Simulation summary

Crystal & Space group & System & Theory & Remark & Result & experimental value \\
\hline
Fe$_3$Co & Cmmm & (010) surface plane, film 4.0 angstroms in thickness & DFT-PBEsol & - & surface energy 2.69 J m-2 & - \\
fcc Mg & - & (001) surface plane, film 20.3 angstroms in thickness & MEAM (force field) & - & surface energy 0.80 J m-2 & Mg (P63/mmc): mean surface energy 0.79 J/m² \\
CoTi & Pm$\bar{3}$m & (110) surface plane, film 12.5 angstroms in thickness & DFT-PBEsol & doubtful & average nearest-neighbor distance 2.473 Å; distance between the top and bottom atomic planes of the slab 10.47 Å; closest atom–atom distance 2.347 Å & - \\
Na$_2$PdC$_2$ & P$\bar{3}$m1 & (11$\bar{2}$0) surface plane, film 8.9 angstroms in thickness & DFT-PBE & - & valence band maximum below the vacuum level 3.73 eV & - \\
CdHgSeTe & P3m1 & (11$\bar{2}$0) surface plane, film 6.8 angstroms in thickness & DFT (LDA) & - & E$_{vac}$ − E$_{CBM}$ 4.53 eV & - \\
Cu$_6$SeS$_5$ & P3m1 & neutral copper vacancy (VCu) (site 6 of 6), 36-atom supercell & DFT-PBE & - & average nearest-neighbor outward relaxation at the defect site -0.017 Å; maximum atomic displacement in the host lattice 0.078 Å & - \\
Li$_6$AgZn & R$\bar{3}$m & (10$\bar{1}$0) surface plane, film 3.9 angstroms in thickness & PET-OMat-S (machine-learned potential) & - & surface energy 0.59 J m-2 & - \\
Li3Ga2AlS6 & C2/m & - & WC & doubtful & harmonic average of the effective mass of holes over crystal directions 0.581 m₀ & - \\
Al$_4$Sb$_3$As & P$\bar{4}$3m & - & rSCAN & - & ΔH$_f$ -0.34 eV atom⁻¹ & - \\
WMo & Cmmm & (100) surface plane, film 7.9 angstroms in thickness & DFT (LDA) & - & work function Φ 3.84 eV & - \\
NaCl-type SnSe & - & tin-site bismuth (BiSn), 1/16 substitution & DFT-PBE & doubtful & total spin moment m$_s$ of the cell 0.135 Bohr magnetons; max. atomic spin moment m$_s$ 0.024 Bohr magnetons & - \\
zinc-blende FeN & F-43m & (110) surface, 7.5 Å film & WC & - & work function Φ 5.02 eV & - \\
HgMnO$_3$ & Pm$\bar{3}$m & - & SevenNet-0 (machine-learned potential) & - & C$_{11}$ 94.63 GPa; C$_{12}$ 108.8 GPa; C$_{44}$ 35.62 GPa & - \\
Si$_3$CO$_8$ & C2 & neutral oxygen vacancy (VO) (site 2 of 4), 24-atom supercell, referenced to the pure elements & MACE-MPA-0+D3(BJ) (machine-learned potential) & - & E$_f$ 5.21 eV & - \\
InAlPAs & P3m1 & (11$\bar{2}$0) surface plane, film 6.1 angstroms in thickness & hybrid DFT (HSE06) & - & calculated minimum direct band gap 2.092 eV & - \\
Fe$_2$Ni$_3$ & C2/m & (100) surface plane, film 10.7 angstroms in thickness & DFT-PBEsol & - & net magnetic moment μ 1.48 μ_B/atom & - \\
In$_6$Te$_2$Se$_3$S & Cm & - & r2SCAN+D3(BJ) & - & ΔH$_f$ -0.59 eV atom⁻¹ & - \\
Al$_2$SnO$_5$ & Cmcm & - & MACE-MPA-0 (machine-learned potential) & - & ΔH$_f$ -2.60 eV atom⁻¹ & - \\
CsCl-type TiFe & - & - & DFT-PBEsol & - & cell volume per atom 12.4 Å³/atom & volume 13.18 Å³/atom (diffraction) \\
YScInN$_3$ & Imm2 & (010) surface plane, film 4.7 angstroms in thickness & optB88-vdW & - & E$_{vac}$ − E$_{CBM}$ 2.70 eV & - \\
Ge$_4$SiC & P3m1 & - & DFT-PBE & - & lattice parameter a 3.791 Å; c lattice constant 9.326 Å & - \\
hcp Ru & P63/mmc & (0001) surface, 12.9 Å film & DFT-PBEsol & - & density of states within about 0.2 eV of the Fermi energy 1.005 states/eV per atom & - \\
Bi$_2$InSbTe$_6$ & Cm & - & PBE+D3(BJ) & - & ΔH$_f$ -0.20 eV atom⁻¹ & - \\
Hf3WO8 & Cmmm & (100) surface, 3.4 Å film & DFT-PBE & - & work function Φ 6.32 eV & - \\
Al$_4$Ga$_2$PAs$_2$Sb$_3$ & Pm & - & DFT-PBE & - & harmonic average of the effective mass of holes over crystal directions 0.271 m₀; mixing energy relative to Ga$_6$PAs$_2$Sb$_3$ and Al$_6$PAs$_2$Sb$_3$ in the Pm structure 7.700 meV/atom & - \\
In$_2$GaAs$_3$ & I$\bar{4}$m2 & (100) surface plane, film 6.2 angstroms in thickness & rev-vdW-DF2 & doubtful: it includes the strain energy of another functional's geometry & surface energy 0.65 J m-2 & - \\
Pd4S & P-421c & (100) surface, 5.1 Å film & DFT-PBEsol & - & density of states within about 0.2 eV of the Fermi energy 1.037 states/eV per atom & - \\
Mg$_2$LiNi$_3$In$_2$ & P$\bar{4}$m2 & - & DFT-PBE & - & ΔH$_f$ -0.21 eV atom⁻¹ & - \\
Al$_2$NP & R3m & (11$\bar{2}$0) surface plane, film 5.2 angstroms in thickness & DFT-PBE & - & surface energy 0.76 J m-2 & - \\
In$_3$GaSe$_3$S & P3m1 & sulfur-site arsenic (AsS), 1 in every 4, with -3% equibiaxial strain parallel to (0001) in the ordered crystal's frame & DFT (LDA) & doubtful: the moment doesn't fit the electron count, so bands are partly filled on this k-mesh & calculated largest energy gap near the Fermi level 0.508 eV; calculated energy gap between occupied and unoccupied states 0.000 eV & - \\
ScMo$_2$Ga$_4$ & I4/mmm & (101) surface plane, film 8.2 angstroms in thickness & DFT-PBE & - & work function Φ 4.72 eV & - \\
ScGaO3 & Cm & neutral Cu interstitial, 30-atom cell & HSEsol & - & calculated largest energy gap near the Fermi level 1.396 eV; calculated energy gap between occupied and unoccupied states 0.951 eV; total spin moment m$_s$ of the cell 1 Bohr magnetons; max. atomic spin moment m$_s$ 0.241 Bohr magnetons & - \\